Simulation summary

We ran RS-DDH on Mg2PbCl6 [P-31m] (-1.5% biaxial strain in the (0001) plane) and found that its theoretical E_g (direct) is 6.234 eV.
We ran AM05 on Ca3V2O8 [C2] and found that its theoretical E_g (direct) is 3.628 eV. When Ca3V2O8 (R3c) is measured, the optical gap is 3.55 eV (powder, UV-vis diffuse reflectance onset).
We ran vdW-DF-C09 on Li2PtH6 [Fm-3m] (under uniaxial strain of +1% in the [110] direction) and found that its theoretical E_g (direct) is 4.274 eV.
When MgSnPSb [I212121] is calculated with HSE06, the theoretical E_g (direct) is 1.082 eV and the m_h* (harmonic average over directions) is 0.211 mₑ.
We ran PBEsol on In2Al3PAs4 [Imm2] (+1% biaxial strain parallel to (001)) and found that its theoretical E_g (direct) is 0.974 eV.
We ran mBJ on Cs4Ag2AsBi [Amm2] and found that its theoretical E_g (direct) is 1.613 eV.
When Ca3Ga3Si2SbO14 [P321] (-1.5% biaxial strain parallel to (0001)) is calculated with HSE06, the theoretical E_g (direct) is 5.705 eV, the ΔE vs. the undeformed cell is 3.674 meV per atom and the average of the two in-plane principal stresses (tension taken as positive) is -2.976 GPa.
When delafossite LaCuO2 [R-3m] (+3% biaxial strain parallel to (11-20)) is calculated with r2SCAN0, the theoretical E_g (direct) is 5.112 eV.
When Ba2MgS3 [P-3m1] is calculated with HSE06, the theoretical E_g (direct) is 3.442 eV and the m_h* (harmonic average over directions) is 0.548 mₑ.
When C18H4F4N4S4 [P-1] (at a pressure of 2 GPa) is calculated with r2SCAN+D3(BJ), the theoretical E_g (direct) is 1.459 eV.
When HfSeTe [I212121] is calculated with HSE06, the theoretical E_g (direct) is 2.369 eV and the optical transition energy (median) is 5.219 eV.
We ran HSE06 on chalcopyrite CuBSe2 (at a pressure of 12 GPa) and found that its theoretical E_g (direct) is 2.104 eV and its m_h* (harmonic average over directions) is 0.355 mₑ.
When Mg2V2O7 [P-1] (-3% biaxial strain in the (001) plane) is calculated with r2SCAN, the theoretical E_g (direct) is 3.272 eV.
We ran HSE06 on Lu3O4At [P4/mmm] and found that its theoretical E_g (direct) is 2.659 eV.
When Mg2LaTaO6 [R-3] (under uniaxial strain of +2% in the [11-20] direction) is calculated with DD-RSH-CAM, the theoretical E_g (direct) is 7.001 eV.
We ran LDA on HfSnPt2Se8 [P2/m] (+1.5% biaxial strain in (001), no Poisson relaxation) and found that its theoretical E_g (direct) is 0.637 eV.
When C6H5BrN2 [P-1] is calculated with HISS, the theoretical E_g (direct) is 3.476 eV.
We ran LDA on Pb2Zn2SSe3 [P3m1] and found that its theoretical E_g (direct) is 1.314 eV.
When C3HClS3 [P21/c] is calculated with evGW0@r2SCAN, the theoretical E_g (direct) is 4.254 eV.
We ran HSE06 on GaAsO4 [P21/c] and found that its theoretical E_g (direct) is 3.073 eV.
We ran HSE06 on PbCd3SeTe3 [R3m] and found that its theoretical E_g (direct) is 1.797 eV.
When Zn5S3Se2 [R3m] (under uniaxial strain of -0.75% in the [0001] direction) is calculated with mBJ, the theoretical E_g (direct) is 3.001 eV.
When IrCuS4 [P2/m] is calculated with PBE0, the theoretical E_g (direct) is 1.792 eV.
We ran DD-r2SCANH on BeIn2SiN4 [I-42m] and found that its theoretical E_g (direct) is 2.835 eV.